Calculations on Mg2Zn3O5 (Imm2, No. 44) (+1% (010) biaxial strain, out-of-plane dimension fixed) with rigid-ion Morse (force field) yield an E_strained − E_unstrained of 2.249 meV per atom and a ⟨σ_∥⟩ (tension positive) of 2.980 GPa.
Calculations on zinc blende gallium antimonide (F-43m, No. 216) with rSCAN yield a B_0 of 49 GPa. When it is measured, the bulk modulus is 56 GPa (zincblende).
With DFT (PBEsol), we obtain for K4CdP2 (R-3m) (+1.6% uniaxial strain along [11-20]) (remark: doubtful) an ε(0) of 8.6.
Calculations on GaAlNAs (Pmm2, No. 25) (under uniaxial strain of +0.75% in the [100] direction) with DFT (PBE) yield an E_strained − E_unstrained of 0.309 meV per atom and a σ (uniaxial, tension positive) of 0.768 GPa.
With DFT (PBE), we obtain for TiSiO4 (titanium orthosilicate) (Cmmm, No. 65) (under uniaxial strain of +0.8% in the [100] direction) an E_strained − E_unstrained of 0.646 meV per atom and a σ (uniaxial, tension positive) of 3.130 GPa.
Calculations on SnGeSi2O8 (Imm2) (+2% biaxial strain in the (001) plane, other dimensions held) with DFT (PBEsol) yield a calculated minimum vertical band gap of 2.217 eV.
With WC, we obtain for NiPt (Pm-3m, No. 221) (remark: doubtful: it includes the strain energy of another functional's geometry) a total energy with respect to the P4/mmm structure of 87.16 meV per atom.
With PET-OMat-S (machine-learned potential), we obtain for WFeB8 (C2/m, No. 12) a softest optical mode frequency at q = 0 (negative if unstable) of 181.7 cm⁻¹.
With PET-OMat-S (machine-learned potential), we obtain for Ga5AlSb6 (Cm, No. 8) a ΔE_f of -0.14 eV per atom.
With PBE+D4, we obtain for wurtzite aluminum nitride (P63mc, No. 186) (+3.6% (0001) biaxial strain) an E_strained − E_unstrained of 35.08 meV per atom and a ⟨σ_∥⟩ (tension positive) of 14.29 GPa.
With DFT (PBEsol), we obtain for PtNiGeSi (Pmn21, No. 31) (under uniaxial strain of -1.5% in the [010] direction) a mean atomic volume of 14.0 Å³/atom.
With DFT (PBEsol), we obtain for Mg3Bi (Pm-3m, No. 221) an elastic stiffness c44 of 20.44 GPa, a VRH Poisson's ratio of 0.345, a speed of sound (longitudinal, polycrystalline) of 3.586 km/s, a S-wave velocity of the polycrystalline material of 1.746 km/s and a Debye temperature derived from elastic moduli of 203.2 K.
Calculations on GeTi3O8 (P2/m, No. 10) with PBEsol+U yield a mean atomic volume of 10.5 Å³/atom.
With DFT (PBEsol), we obtain for cubic tantalum carbide a mean density of states in a window of roughly ±0.2 eV centred on E_F of 0.314 states/eV per atom and a mean carrier speed at the Fermi energy of 9.617 10⁵ m/s.
With r2SCAN+D3(BJ), we obtain for WMoSe2Te2 (P-6m2, No. 187) (-2.25% (0001) biaxial strain) a mean atomic volume of 22.0 Å³/atom.
With DFT (PBEsol), we obtain for Y2Si2O5Se2 (I4/mmm, No. 139) (at 4 GPa) a softest optical mode frequency at q = 0 (negative if unstable) of 68.05 cm⁻¹.
Calculations on SnO (tin monoxide) (P63mc, No. 186) with rVV10 yield a mean atomic volume of 20.7 Å³/atom. In the lab, SnO (P4/nmm) shows a volume of 17.48 Å³/atom (diffraction).
With CHGNet 0.3.0 (machine-learned potential), we obtain for NaMgBO3 (C2/c, No. 15) (under uniaxial strain of -1% in the [100] direction) a mean atomic volume of 10.3 Å³/atom. In the lab, unstrained NaMgBO3 (C2/c) shows a volume of 10.02 Å³/atom (295 K, diffraction).
Calculations on Sn7Ge3Pb2 (P3m1, No. 156) with DFT (PBE) yield a ΔE_f of 0.09 eV per atom.
Calculations on YScTa2O8 (P2, No. 3) (+1% (001) biaxial strain) with GW (G0W0 from PBE) (remark: doubtful: the k-points may have missed a band edge, or a crossing of bands) yield a calculated band gap of 5.93 eV.
With rev-vdW-DF2, we obtain for galena (PbS) (Fm-3m) a mean atomic volume of 26.5 Å³/atom. In experiments on it, the volume is 25.86 Å³/atom (120 K, diffraction).
Calculations on IrSe2 (iridium diselenide) (P42/mnm, No. 136) with LAK yield a mean density of states in a window of roughly ±0.2 eV centred on E_F of 1.161 states/eV per atom.
With rev-vdW-DF2, we obtain for Pb2ZrTiO6 (PZT 50/50) (P4mm, No. 99) a calculated band gap of 2.45 eV.
With r2SCAN meta-GGA, we obtain for AsSb3 (Cm, No. 8) (-1% (100) biaxial strain) a mean density of states in a window of roughly ±0.2 eV centred on E_F of 0.077 states/eV per atom.